First-principles data

Calculations on Al2InSc3N6 (Pmmm) with LAK yield a computed minimum direct band gap of 1.458 eV.

Calculations on Cu2Si (Fm-3m) with PET-OMat-S (machine-learned potential) yield an E_f of 0.06 eV per atom.

With HSE, we obtain for Ga2InBN4 (R3m) a computed electronic band gap of 2.10 eV.

Calculations on TiZrTe4 (P2/m) (P = 1.5 GPa) with r2SCAN+D3(BJ) yield an a-axis length of 6.466 Å, a b lattice parameter of 3.837 Å, a unit cell dimension c of 6.676 Å, a density ρ of 6.512 g/cm3, an average nearest-neighbour interatomic distance of 2.790 Å and an avg. NN distance at the Zr site (6 neighbors) of 2.862 Å. Experiment gives TiZrTe4 (P2/m) c = 6.55 Å (X-ray diffraction, on the paper's own axes).